BaSiF6 (R-3) (on the lattice of SrSiF6) was studied in optPBE-vdW, where its electron effective mass m* equals 0.54 m_0.
Within r2SCAN, PbRuO3 (Pnma) (under 2 GPa) is found to have a magnetic moment per atom of 0.39 μB/atom.
Within LDA, ordered YSi1.25Ge0.75 (C2) (remark: doubtful: it includes the strain energy of another functional's geometry) is found to have a formation enthalpy of -0.57 eV per atom.
Zn2Fe3Ge (R-3m) (up-up-down magnetic order) was studied in r2SCAN, where its magnetic moment per atom equals 0.35 μB/atom.
CoNiAgCu (Pmm2) was studied in EAM (force field) (remark: without LO-TO splitting), where its highest optical phonon frequency at Γ equals 250 1/cm.
CrHgTe4 (P2/m) was studied in PBEsol, where its N(E) within ~0.4 eV of EF equals 0.506 states/eV per atom and its maximum site-projected spin moment equals 2.632 μB.
Mo2CrRuN4 (P3m1) (ordering with P3m1 symmetry, 4% of pairs unlike) was studied in PBEsol, where its mean atomic volume equals 9.4 A^3/atom.
Within r2SCAN, CaPbTi2O6 (Amm2) is found to have a mean atomic volume of 12.1 A^3/atom.
Sc3SnO2 (P6_3/mmc) was studied in PBEsol, where its mean atomic volume equals 14.3 A^3/atom.
magnesium orthosilicate (C2/m) was studied in r2SCAN, where its electron effective mass m* equals 0.38 m_0.
HgScAu (P63/mmc) was studied in MACE-MPA-0 (machine-learned potential), where its incompressibility equals 85 GPa.
Experiment gives Sr3SiO (Pnma) an optical gap of 0.84 eV (from a Tauc plot for a direct gap, at room temperature, by diffuse reflectance, on a pressed powder). Sr3SiO (Pnma) (+2.4% biaxial strain in (001), no Poisson relaxation) was studied in HSE06, where its calculated smallest valence-to-conduction band gap at the same k-point equals 0.909 eV.
SbNiF6 (R-3) (under 4.5 GPa) was studied in SCAN, where its N(E) within ~0.2 eV of EF equals 0.229 states/eV per atom, its spin polarization near EF equals -85.94 % and its maximum site-projected spin moment equals 1.704 μB.
Within rev-vdW-DF2, SnH2F2 (C2/c) (under 2 GPa) (remark: doubtful: it relaxed to a cell whose proportions differ from the given one's by over 8%) is found to have an electron effective mass m* of 0.85 m_0.
Within r2SCAN+D3(BJ), Zr3S2Se2Te2 (P3m1) is found to have a mean atomic volume of 26.8 A^3/atom.
Measurements on SiO2 (hexagonal quartz-like) find a density of 2.65 g/cm³. silica (I4/m) was studied in r2SCAN, where its ρ equals 3.532 g/cc, its average nearest-neighbor distance equals 1.762 angstrom, its a equals 9.196 angstrom, its lattice parameter c equals 2.672 angstrom and its mean bond length between the Si site and its 6 nearest neighbours equals 1.782 angstrom.
ordered Cs2Mg0.5Cd0.5Pb (C2/m) was studied in SOGGA, where its polycrystalline shear modulus in the Voigt-Reuss-Hill approximation equals 5.21 GPa, its E_Hill equals 13.54 GPa, its Poisson's ratio (Voigt–Reuss–Hill average) equals 0.300, its aggregate compressional wave velocity VP equals 1.915 km/s and its polycrystalline transverse sound velocity equals 1.023 km/s.
Within PET-OMat-S (machine-learned potential), SrCo4P3 (P4/mmm) (remark: without LO-TO splitting) is found to have a highest optical phonon frequency at Γ of 402 1/cm.
Within HSE06+BSE, trifluoroiodomethane (Cmc2_1) is found to have an exciton binding energy (lowest direct state) of 2.447 eV and a lowest optically allowed excitonic transition energy of 3.782 eV.
ordered Ga0.8Al0.2P0.4As0.6 (Imm2) (ε_biax = +1.2% in the (010) plane) was studied in PET-MAD-S 1.6 (machine-learned potential), where its mean atomic volume equals 22.2 A^3/atom.
Within r2SCAN, hafnium monoxide (P-62m) (-3% strain applied along the [11-20] axis) is found to have an a of 5.196 angstrom, a lattice parameter c of 3.204 angstrom, a ρ of 13.18 g/cc, an average nearest-neighbor distance of 2.143 angstrom, a shortest O–neighbor distance in the first coordination shell of 2.094 angstrom and a d_max from O to its first coordination shell of 2.245 angstrom.
SrCu2GeSb2 (P-3m1) was studied in MS-PBEl, where its mean atomic volume equals 22.6 A^3/atom.
As measured, SnFe3 (P63/mmc) has a net moment of 1.7 μB/atom (at 2 K, by SQUID magnetometry, on a single crystal). SnFe3 (Pm-3m) was studied in LDA, where its magnetic moment per atom equals 1.58 μB/atom.
Experiment gives SrCrSi4O10 (P4/ncc) a volume of 13.50 Å³/atom (diffraction). Within PBEsol, SrCrSi4O10 (P4/ncc) is found to have a mean atomic volume of 13.5 A^3/atom.
Within rMS-RPBEl, Lu3ScSb4 (Pm-3m) (-3% strain applied along the [111] axis) (remark: doubtful) is found to have a strain energy of 2.875 meV per atom.
CuCoSnSe4 (Imma) was studied in HSE06, where its calculated electronic band gap equals 0.60 eV.
Within PBEsol, Mg2MoO5 (Cmcm) (under 15 GPa) (remark: doubtful) is found to have an imaginary refractive index (193 nm) of 0.536.
Within AM05, dinickel phosphide (I4/mcm) is found to have a N(E) within ~0.4 eV of EF of 0.598 states/eV per atom.
NaRuS2 (P-3m1) was studied in PBEsol, where its calculated electronic band gap equals 0.00 eV.
V3Te4Se2 (P3m1) was studied in optB86b-vdW, where its N(E) within ~0.2 eV of EF equals 0.481 states/eV per atom, its spin polarization near EF equals -0.61 % and its maximum site-projected spin moment equals 1.126 μB.
NbTiCo10 (P312) (under 1.5 GPa) was studied in r2SCAN (remark: doubtful), where its magnetic moment per atom equals 1.13 μB/atom.
CoNiPt2 (Pmmm) (Pmmm order with 50% unlike pairs) was studied in BEEF-vdW, where its calculated electronic band gap equals 0.00 eV.